DFT results

According to GW (G0W0@r²SCAN), MgZn2O3 (P3m1) (+1.2% uniaxial strain along [11-20]) has a theoretical bandgap of 3.01 eV. Measurements on MgZn2O3 (alloy, P63mc) find a band gap of 3.99 eV (film, optical transmission).

According to HSE06+D3(BJ), C4N5S3 (P-1) (+1% uniaxial strain along [010]) has a theoretical bandgap of 0.00 eV.

According to DFT-HSE06, the uranium palladium carbide U2PdC2 (I4/mmm) has a theoretical bandgap of 0.00 eV.

According to rMS-RPBEl, the W-Ta-Ag compound WTa5Ag2 (P-4m2) has a theoretical bandgap of 0.00 eV.

According to PBEsol+DMFT, the titanium tantalum vanadium nitride Ti2TaVN2 (P4mm) (-1% isotropic strain within the (100) plane) has a theoretical bandgap of 0.00 eV.

According to TPSS, antipolar orthorhombic zirconium dioxide (-1.6% isotropic strain within the (001) plane) has a theoretical bandgap of 3.99 eV. As measured, unstrained ZrO2 (phase not stated) has a band gap of 5.8 eV (indirect).

At the DFT-HSE06 level, the Co-Ag-Cu compound Co2Ag3Cu3 (Amm2) ([010]–[001] shear strain: +4.5%) shows a theoretical bandgap of 0.00 eV.

At the DFT-PBEsol level, the vanadium manganese germanide VMn2Ge (P4/mmm) (+2.4% isotropic strain within the (100) plane) shows a theoretical bandgap of 0.00 eV.